PBEsol gives beta-sodium thiophosphate a calculated minimum direct band gap of 2.140 eV. When Na3PS4 (P-421c) is measured, the band gap is 4.05 eV (powder, UV-vis diffuse reflectance).
LDA gives Al₄InP₃As₂ (Imm2) a calculated minimum direct band gap of 1.289 eV.
PBE+D3(BJ) predicts that a two-dimensional crystal of ZrSSe (C2/m) (N = 2 layers) has a calculated minimum direct band gap of 0.434 eV.
r2SCAN predicts that Zn₃SeTe₂ (P3m1) has a calculated minimum direct band gap of 1.091 eV.
HSEsol predicts that the (010) surface of SiGe (Cm) (4.0 Å film, hydrogen-capped) has a calculated minimum direct band gap of 2.767 eV.
PBEsol gives a (0001) slab of strontium cadmium arsenide (SrCd₂As₂) (P3̄m1) (7.3 Å thin film) a calculated minimum direct band gap of 0.265 eV.
GLLB-SC gives GeSi₃ (001) (P2/m) (H-terminated 20.3 Å slab) a calculated minimum direct band gap of 1.021 eV.
HSE06 predicts that scandium aluminate perovskite (Pnma) has a calculated minimum direct band gap of 6.653 eV.
HSE06 gives wurtzite magnesia (112̄0) (9.9 Å thin film) a calculated minimum direct band gap of 4.649 eV. As measured, bulk MgO (rock-salt, Fm-3m) has a band gap of 8.0 eV (approximate value).
LDA predicts that the (10-10) surface of HgS (P63mc) (3.6 Å film) has a calculated minimum direct band gap of 0.818 eV. In the lab, bulk HgS (red HgS, P3121) shows a band gap of 2.1 eV.
HSE06@PBE gives trirutile zinc antimonate (001) (18.7 Å thin film) a calculated minimum direct band gap of 2.447 eV. As measured, bulk ZnSb2O6 (tri-rutile, P42/mnm) has a band gap of 3.38 eV (single crystal, optical absorption).
PBE predicts that LiBC (P63/mmc) has a calculated minimum direct band gap of 1.371 eV.
r2SCAN gives GeSiO₄ (001) (P2/c) (7.0 Å thin film) a calculated minimum direct band gap of 3.334 eV.
rSCAN predicts that zinc-blende gallium(III) arsenide has a calculated minimum direct band gap of 0.542 eV. In experiments on it, the band gap is 1.4 eV (zincblende).
HSE03 gives rutile titania a calculated minimum direct band gap of 3.144 eV. Experimentally, it has a smallest direct gap of 3.2 eV (rutile).
HSE06@PBE predicts that zirconium tin sulfide (ZrSnS₄) (Imma) (remark: doubtful: the step to a band edge, which was taken from another method's bands, may not hold here) has a calculated minimum direct band gap of 1.200 eV.